DFT results

crystal  space group  system  functional  result  experiment
Ag2SnAsP  P2/c, monoclinic  superlattice period 2 + 2  DFT-r2SCAN  calculated density 7.114 g/cm³; average distance from each atom to its closest neighbor 2.646 Å; a-axis lattice constant 7.269 Å; lattice constant b 8.004 Å; c lattice constant 7.066 Å; conventional-cell β 90.04 degrees  -
Zr2PdAuGa2  P-3m1, trigonal  superlattice period 2 + 2  DFT-r2SCAN  calculated density 9.776 g/cm³; average distance from each atom to its closest neighbor 2.704 Å; a-axis lattice constant 4.471 Å; c lattice constant 12.27 Å; average distance between Pd and its 11 nearest neighbours 2.850 Å; average distance between Au and its 11 nearest neighbours 2.968 Å  -
Y2NiRh  Pmma, orthorhombic  superlattice period 1 + 1  DFT-r2SCAN  calculated density 6.514 g/cm³; average distance from each atom to its closest neighbor 2.782 Å; a-axis lattice constant 5.509 Å; lattice constant b 4.270 Å; c lattice constant 7.357 Å; average distance between Ni and its 8 nearest neighbours 2.805 Å  -
Ni2CuAuSn8  P4/mmm, tetragonal  superlattice period 2 + 2  DFT-r2SCAN  calculated density 8.375 g/cm³; average distance from each atom to its closest neighbor 2.745 Å; a-axis lattice constant 4.490 Å; c lattice constant 26.11 Å; average distance between Au and its 8 nearest neighbours 2.879 Å; average distance between Cu and its 8 nearest neighbours 2.767 Å  -
Ta3Ti3Ge2  R-3, rhombohedral  superlattice period 2 + 2  DFT-r2SCAN  calculated density 10.45 g/cm³; average distance from each atom to its closest neighbor 2.600 Å; a-axis lattice constant 7.199 Å; c lattice constant 17.67 Å; average distance between Ti and its 14 nearest neighbours 2.961 Å; average distance between Ta and its 14 nearest neighbours 2.959 Å  -
FeCoRuGe  F-43m  1 + 1 superlattice  DFT-r2SCAN  calculated density 9.565 g/cm³; average distance from each atom to its closest neighbor 2.534 Å; a-axis lattice constant 5.851 Å; average distance between Co and its 8 nearest neighbours 2.534 Å; average distance between Ru and its 8 nearest neighbours 2.534 Å  FeCoRuGe (F-43m): a = 5.87 Å (powder X-ray diffraction)
LaNbVSi2C  P4/mmm, tetragonal  superlattice period 2 + 2  DFT-r2SCAN  calculated density 5.829 g/cm³; average distance from each atom to its closest neighbor 2.330 Å; a-axis lattice constant 4.203 Å; c lattice constant 22.64 Å; average distance between V and its 2 nearest neighbours 2.102 Å; average distance between Nb and its 2 nearest neighbours 2.107 Å  -
ordered NbAl0.5Ga0.5  I-4m2, tetragonal  superlattice period 1 + 1  DFT-r2SCAN  calculated density 7.041 g/cm³; average distance from each atom to its closest neighbor 2.537 Å; a-axis lattice constant 3.657 Å; c lattice constant 19.93 Å; average distance between Ga and its 9 nearest neighbours 2.688 Å; average distance between Al and its 9 nearest neighbours 2.688 Å  -
ordered GaSe0.5S0.5  P6_3mc, hexagonal  -  r²SCAN+D3(BJ)  calculated density 4.526 g/cm³; average distance from each atom to its closest neighbor 2.392 Å; a-axis lattice constant 3.666 Å; c lattice constant 15.79 Å; average distance between Se and its 3 nearest neighbours 2.429 Å  -
CrMoP2  P-3m1, trigonal  superlattice period 1 + 1  DFT-r2SCAN  calculated density 6.532 g/cm³; average distance from each atom to its closest neighbor 2.359 Å; a-axis lattice constant 3.165 Å; c lattice constant 6.152 Å; average distance between Mo and its 6 nearest neighbours 2.450 Å; average distance between Cr and its 6 nearest neighbours 2.328 Å  -
CsAuSe  Cmcm  -  DFT-HSE06  calculated density 5.891 g/cm³; average distance from each atom to its closest neighbor 2.849 Å; a-axis lattice constant 7.312 Å; lattice constant b 8.774 Å; c lattice constant 7.185 Å; average distance between Se and its 2 nearest neighbours 2.433 Å  a = 7.165, b = 8.625, c = 6.862 Å (diffraction, on the paper's own axes)
CaCdGa3  I-4m2  -  DFT-r2SCAN  calculated density 5.746 g/cm³; average distance from each atom to its closest neighbor 2.705 Å; a-axis lattice constant 4.319 Å; c lattice constant 11.21 Å; average distance between Cd and its 4 nearest neighbours 2.676 Å  -
Ag2Ga  Cmcm, orthorhombic  -  DFT-r2SCAN  calculated density 9.350 g/cm³; average distance from each atom to its closest neighbor 2.823 Å; a-axis lattice constant 8.685 Å; lattice constant b 5.042 Å; c lattice constant 4.631 Å; average distance between Ga and its 12 nearest neighbours 2.876 Å  -
Ti4ZnRh  P4/nmm, tetragonal  superlattice period 2 + 2  DFT-r2SCAN  calculated density 6.350 g/cm³; average distance from each atom to its closest neighbor 2.711 Å; a-axis lattice constant 3.048 Å; c lattice constant 20.25 Å; average distance between Rh and its 8 nearest neighbours 2.679 Å; average distance between Zn and its 8 nearest neighbours 2.746 Å  -
Cd4CoCu3  P4/mmm  -  DFT-PBEsol  calculated density 9.545 g/cm³; average distance from each atom to its closest neighbor 2.699 Å; a-axis lattice constant 4.416 Å; c lattice constant 6.237 Å; average distance between Cd and its 14 nearest neighbours 2.882 Å  -
ordered LiTa0.5Nb0.5FeSn  P-4m2, tetragonal  superlattice period 1 + 1  DFT-r2SCAN  calculated density 9.251 g/cm³; average distance from each atom to its closest neighbor 2.644 Å; a-axis lattice constant 4.324 Å; c lattice constant 6.115 Å; average distance between Nb and its 8 nearest neighbours 2.649 Å; average distance between Ta and its 8 nearest neighbours 2.647 Å  -
ordered HfTa0.5Nb0.5Cr4  P-4m2, tetragonal  superlattice period 1 + 1  DFT-r2SCAN  calculated density 10.24 g/cm³; average distance from each atom to its closest neighbor 2.603 Å; a-axis lattice constant 4.934 Å; c lattice constant 6.970 Å; average distance between Nb and its 16 nearest neighbours 2.926 Å; average distance between Ta and its 16 nearest neighbours 2.921 Å  -
HfNbMn2  P4/mmm  -  DFT-r2SCAN  calculated density 10.66 g/cm³; average distance from each atom to its closest neighbor 2.662 Å; a-axis lattice constant 3.093 Å; c lattice constant 6.207 Å; average distance between Nb and its 8 nearest neighbours 2.641 Å  -
ordered InSe0.5S0.5  Pmn2_1, orthorhombic  superlattice period 2 + 2  DFT-r2SCAN  calculated density 5.377 g/cm³; average distance from each atom to its closest neighbor 2.578 Å; a-axis lattice constant 4.048 Å; lattice constant b 9.580 Å; c lattice constant 10.85 Å; average distance between S and its 3 nearest neighbours 2.561 Å  -
Ba2ZrTiO6  P4/mmm  1 + 1 superlattice  DFT-PBEsol  calculated density 6.214 g/cm³; average distance from each atom to its closest neighbor 2.169 Å; a-axis lattice constant 4.096 Å; c lattice constant 8.121 Å; average distance between Ti and its 6 nearest neighbours 2.010 Å; average distance between Zr and its 6 nearest neighbours 2.074 Å  -
MgZrCo2Ni2  Imm2  1 + 1 superlattice  DFT-PBEsol  calculated density 7.554 g/cm³; average distance from each atom to its closest neighbor 2.501 Å; a-axis lattice constant 4.716 Å; lattice constant b 4.785 Å; c lattice constant 6.833 Å; average distance between Co and its 6 nearest neighbours 2.383 Å  -
ordered KZn0.5Cd0.5F3  P4/mmm, tetragonal  superlattice period 2 + 2  DFT-PBEsol  calculated density 4.038 g/cm³; average distance from each atom to its closest neighbor 2.244 Å; a-axis lattice constant 4.258 Å; c lattice constant 16.79 Å; average distance between Zn and its 6 nearest neighbours 2.069 Å; average distance between Cd and its 6 nearest neighbours 2.168 Å  -
Mg4PdPtCu6  R-3m, rhombohedral  superlattice period 2 + 2  DFT-r2SCAN  calculated density 7.356 g/cm³; average distance from each atom to its closest neighbor 2.593 Å; a-axis lattice constant 4.856 Å; c lattice constant 51.73 Å; average distance between Pd and its 12 nearest neighbours 2.715 Å; average distance between Pt and its 12 nearest neighbours 2.710 Å  -
Nb2Mo2C3  R-3m  2 + 2 superlattice  DFT-r2SCAN  calculated density 8.185 g/cm³; average distance from each atom to its closest neighbor 2.162 Å; a-axis lattice constant 3.129 Å; c lattice constant 29.70 Å; average distance between Mo and its 3 nearest neighbours 2.179 Å; average distance between Nb and its 3 nearest neighbours 2.135 Å  -